{"formula": "monoclinic PbGe3Se4", "sg": "No. 6", "xc": "rev-vdW-DF2", "theoretical band gap [eV]": 0.63}
{"formula": "trigonal SrBrI", "sg": "No. 156", "xc": "PBE0@PBE", "theoretical band gap [eV]": 5.82, "experimental value": "SrBrI (Pnma): optical gap 5.7 eV (78 K)"}
{"formula": "trigonal CaHfMoO6", "sg": "No. 149", "xc": "HSE06@PBE", "theoretical band gap [eV]": 4.54}
{"formula": "YLuAl2O6", "sg": "I-42m", "case": "at 15 GPa", "xc": "PBE0@PBE", "theoretical band gap [eV]": 6.37}
{"formula": "trigonal Ga2AlN3", "sg": "No. 156", "case": "under biaxial strain of -0.8% in the (10-10) plane", "xc": "WC", "theoretical band gap [eV]": 2.50, "experimental value": "Ga2AlN3 (alloy, P63mc): band gap 4.09 eV (film, photoluminescence peak)"}
{"formula": "Na2TaNbO6", "sg": "P4/mmm", "case": "-1% biaxial strain in the (001) plane", "xc": "r2SCAN meta-GGA", "theoretical band gap [eV]": 2.10}
{"formula": "monoclinic Ag2In2GeS6", "sg": "No. 9", "case": "+1.12% [010]/[001] shear strain", "xc": "DFT (PBEsol)", "theoretical band gap [eV]": 0.74, "experimental value": "unstrained Ag2In2GeS6 (Cc): optical gap 2.0 eV (single crystal, 200 K)"}
{"formula": "rhombohedral Sr3Bi2O8", "sg": "No. 166", "xc": "PBE0", "theoretical band gap [eV]": 3.40}
{"formula": "orthorhombic ordered Sn0.5Si0.5Ge2Pb", "sg": "No. 38", "case": "under biaxial strain of -1.5% in the (010) plane", "xc": "DFT (PBE)", "theoretical band gap [eV]": 0.00}
{"formula": "orthorhombic Sr2PdO3", "sg": "No. 71", "case": "+2% [001] uniaxial strain", "xc": "r2SCAN meta-GGA", "theoretical band gap [eV]": 0.42}
{"formula": "tetragonal disilicon dinitride oxide", "sg": "No. 139", "case": "P = 4.5 GPa", "xc": "DFT (PBEsol)", "theoretical band gap [eV]": 0.96}
{"formula": "InGaSeTe", "sg": "Ima2", "case": "-3.6% biaxial strain in the (001) plane, other dimensions held", "xc": "r2SCAN meta-GGA", "theoretical band gap [eV]": 0.39}
{"formula": "cubic calcium titanium trioxide", "sg": "No. 221", "xc": "HSE06 hybrid DFT", "theoretical band gap [eV]": 3.32, "experimental value": "CaTiO3 (Pnma): band gap 3.5 eV (approximate value)"}
{"formula": "cubic Ag2O", "sg": "Pn-3m", "xc": "DFT (PBE)", "remark": "doubtful: so small a gap may close between the k-points", "theoretical band gap [eV]": 0.05, "experimental value": "band gap 1.2 eV (approximate value)"}
{"formula": "rhombohedral CaMgPI", "sg": "No. 160", "xc": "r2SCAN meta-GGA", "theoretical band gap [eV]": 2.27}
{"formula": "tetragonal Li3AgO3", "sg": "No. 136", "xc": "PBE+D3(BJ)", "theoretical band gap [eV]": 1.28}
{"formula": "tetragonal Pb3HgO4", "sg": "No. 123", "xc": "r²SCAN+rVV10", "theoretical band gap [eV]": 0.00}
{"formula": "La2Ni5Cu5", "sg": "Amm2", "case": "-4.5% biaxial strain in the (001) plane", "xc": "optB88-vdW", "theoretical band gap [eV]": 0.00}
{"formula": "orthorhombic AlB5N6", "sg": "No. 38", "case": "P = 6 GPa", "xc": "PBE0@PBE", "theoretical band gap [eV]": 3.93}
{"formula": "orthorhombic GaAl2B3N6", "sg": "No. 38", "case": "P = 3 GPa", "xc": "DFT-LDA", "theoretical band gap [eV]": 1.60}
{"formula": "tetragonal Re2AgGa", "sg": "No. 123", "case": "P = 8 GPa", "xc": "DFT (PBE)", "theoretical band gap [eV]": 0.00}
{"formula": "anti-PbCl2-type dirubidium sulfide", "xc": "mBJ", "theoretical band gap [eV]": 4.34}
{"formula": "Re3Se5Te", "case": "sheet", "xc": "vdW-DF-cx", "theoretical band gap [eV]": 0.00}
{"formula": "cubic indium mononitride", "case": "under biaxial strain of +2% in the (111) plane", "xc": "HSE03", "remark": "doubtful: the step to a band edge, which was taken from another method's bands, may not hold here", "theoretical band gap [eV]": 0.00, "experimental value": "unstrained InN (zincblende, F-43m): band gap 0.61 eV (direct)"}